{"formula": "ordered Sc2Cd0.5Zn0.5Cu", "sg": "R-3m", "case": "+1.5% biaxial strain in the (0001) plane", "xc": "GGA-PBEsol", "density of states within about 0.2 eV of the Fermi level [states/eV per atom]": 0.891, "energy relative to the unstrained cell [meV/atom]": 4.535, "mean in-plane stress, positive in tension [GPa]": 2.600}
{"formula": "ScRh5Sb", "sg": "P4/mmm", "xc": "MS-PBEl", "density of states within about 0.2 eV of the Fermi level [states/eV per atom]": 0.917}
{"formula": "Ti3C2N", "sg": "Immm", "xc": "r²SCAN", "density of states within about 0.2 eV of the Fermi level [states/eV per atom]": 0.248}
{"formula": "NbSnSe4", "sg": "C2/m", "xc": "DFT-LDA", "density of states within about 0.2 eV of the Fermi level [states/eV per atom]": 0.439}
{"formula": "CoCu4Al2", "sg": "R-3m", "xc": "r²SCAN", "density of states within about 0.2 eV of the Fermi level [states/eV per atom]": 0.417, "spin polarisation near the Fermi level [%]": -24.90, "largest spin moment on one atom [μB]": 1.056}
{"formula": "Cs2NaZnF6", "sg": "Fm-3m", "case": "+0.5% biaxial strain in the (111) plane", "xc": "DFT-LDA", "remark": "doubtful: the average over energy may be far from the value at the Fermi level itself, and can even change the other way", "density of states within about 0.2 eV of the Fermi level [states/eV per atom]": 1.088}
{"formula": "Co2PtCu2Al3", "sg": "Pmm2", "xc": "MS-PBEl", "density of states within about 0.2 eV of the Fermi level [states/eV per atom]": 0.395}
{"formula": "AgSnSb", "sg": "P3m1", "case": "+1% biaxial strain in the (0001) plane", "xc": "LAK", "density of states within about 0.2 eV of the Fermi level [states/eV per atom]": 0.339, "mean Fermi velocity [10⁵ m/s]": 8.006, "energy relative to the unstrained cell [meV/atom]": 0.697, "mean in-plane stress, positive in tension [GPa]": 0.482}
{"formula": "BaMg2Au2", "sg": "I4/mmm", "case": "+1.5% uniaxial strain along [001]", "xc": "v2-sregTM", "density of states within about 0.2 eV of the Fermi level [states/eV per atom]": 0.458}
{"formula": "Sn3S5Te", "sg": "P3m1", "case": "on the lattice of Zr3S5Te", "xc": "r²SCAN+D3(BJ)", "density of states within about 0.2 eV of the Fermi level [states/eV per atom]": 0.164}
{"formula": "Y2AuMg", "sg": "Fm-3m", "case": "+2% biaxial strain in the (111) plane", "xc": "GGA-PBEsol", "density of states within about 0.2 eV of the Fermi level [states/eV per atom]": 0.861, "mean Fermi velocity [10⁵ m/s]": 3.318, "energy relative to the unstrained cell [meV/atom]": 6.348, "mean in-plane stress, positive in tension [GPa]": 2.244}
{"formula": "Ni3N", "sg": "P6322", "case": "+1% biaxial strain in the (10-10) plane", "xc": "HSE", "density of states within about 0.2 eV of the Fermi level [states/eV per atom]": 0.339, "energy relative to the unstrained cell [meV/atom]": 1.821, "mean in-plane stress, positive in tension [GPa]": 3.072}
{"formula": "PbCd4S5", "sg": "I4/mmm", "case": "on the lattice of PbCd4Se5", "xc": "r²SCAN", "density of states within about 0.2 eV of the Fermi level [states/eV per atom]": 0.043}
{"formula": "Fe4Co3Ni", "sg": "I4/mmm", "case": "on the lattice of Fe4Ir3Ni", "xc": "GGA-PBEsol", "density of states within about 0.2 eV of the Fermi level [states/eV per atom]": 1.184, "spin polarisation near the Fermi level [%]": -71.93, "largest spin moment on one atom [μB]": 2.673}
{"formula": "LiMgLa2Ru2Si4", "sg": "C222", "xc": "DFT-LDA", "density of states within about 0.2 eV of the Fermi level [states/eV per atom]": 0.755}
{"formula": "La4RhAu2In", "sg": "R-3m", "case": "at 4.5 GPa", "xc": "mTASK", "density of states within about 0.2 eV of the Fermi level [states/eV per atom]": 0.472}
{"formula": "Mg3Pt2Al4", "sg": "C2/m", "case": "on the lattice of Mg3Pt2Ga4", "xc": "r²SCAN", "density of states within about 0.2 eV of the Fermi level [states/eV per atom]": 0.275}
{"formula": "MoRu2Co", "sg": "Pmm2", "xc": "optB88-vdW", "density of states within about 0.2 eV of the Fermi level [states/eV per atom]": 0.884}
{"formula": "InScPt2Ga2", "sg": "P-3m1", "case": "at 5 GPa", "xc": "r²SCAN", "density of states within about 0.2 eV of the Fermi level [states/eV per atom]": 0.393}
{"formula": "Mg3Lu4Al", "sg": "P4/mmm", "case": "-1.2% biaxial strain in the (001) plane", "xc": "AM05", "density of states within about 0.2 eV of the Fermi level [states/eV per atom]": 0.830}
{"formula": "orthorhombic Ti3Sn", "case": "at 12 GPa", "xc": "GGA-PBEsol", "density of states within about 0.2 eV of the Fermi level [states/eV per atom]": 0.845}
{"formula": "Mn3Ge", "sg": "P63/mmc", "case": "at 12 GPa", "xc": "DFT-LDA", "density of states within about 0.2 eV of the Fermi level [states/eV per atom]": 1.490, "spin polarisation near the Fermi level [%]": 48.57, "largest spin moment on one atom [μB]": 1.065, "observed": "Mn3Ge (P63/mmc): ordered moment 2.5 μB (for Mn, roughly, at 100 K, by neutron diffraction, on a powder)"}
{"formula": "Sr2NiAu", "sg": "P63/mmc", "xc": "HSE", "density of states within about 0.2 eV of the Fermi level [states/eV per atom]": 0.603}
{"formula": "Cu8SnGe", "sg": "P422", "case": "+1% uniaxial strain along [110], other dimensions held", "xc": "r²SCAN", "density of states within about 0.2 eV of the Fermi level [states/eV per atom]": 0.240, "energy relative to the unstrained cell [meV/atom]": 0.738, "uniaxial stress, positive in tension [GPa]": 1.714}
{"formula": "LaFeIrGa2", "sg": "I-4m2", "case": "on the lattice of LaFeIrSi2", "xc": "MS-PBEl", "density of states within about 0.2 eV of the Fermi level [states/eV per atom]": 0.627, "spin polarisation near the Fermi level [%]": -22.01, "largest spin moment on one atom [μB]": 1.990}
{"formula": "TaZrSTe3", "sg": "P3m1", "xc": "rVV10", "density of states within about 0.2 eV of the Fermi level [states/eV per atom]": 0.684, "shear modulus (Hill average) [GPa]": 20.46, "Young's modulus (Hill average) [GPa]": 51.19, "elastic constant C11 [GPa]": 84.48, "elastic constant C12 [GPa]": 21.24, "elastic constant C13 [GPa]": 16.52}
{"formula": "Ir2PdZn5", "sg": "I4/mmm", "xc": "r²SCAN", "density of states within about 0.2 eV of the Fermi level [states/eV per atom]": 0.256}
{"formula": "CaLaAl4", "sg": "F-43m", "xc": "r²SCAN", "density of states within about 0.2 eV of the Fermi level [states/eV per atom]": 0.631}
{"formula": "Mo2SnS3Se3", "sg": "P3m1", "xc": "LAK", "density of states within about 0.2 eV of the Fermi level [states/eV per atom]": 0.272}
{"formula": "ScAuGa", "sg": "Imm2", "xc": "GGA-PBEsol", "density of states within about 0.2 eV of the Fermi level [states/eV per atom]": 0.441, "energy relative to the P-6m2 structure [meV/atom]": -9.39}
{"formula": "La4RuAg3", "sg": "Pmm2", "xc": "r²SCAN", "density of states within about 0.2 eV of the Fermi level [states/eV per atom]": 0.775, "shear modulus (Hill average) [GPa]": 13.59, "Young's modulus (Hill average) [GPa]": 37.58, "Poisson's ratio (Hill average)": 0.383, "longitudinal speed of sound in a polycrystal [km/s]": 3.116, "transverse speed of sound in a polycrystal [km/s]": 1.356}
{"formula": "In3BN2P2", "sg": "P3m1", "case": "-3.6% biaxial strain in the (0001) plane, other dimensions held", "xc": "DFT-LDA", "density of states within about 0.2 eV of the Fermi level [states/eV per atom]": 0.119}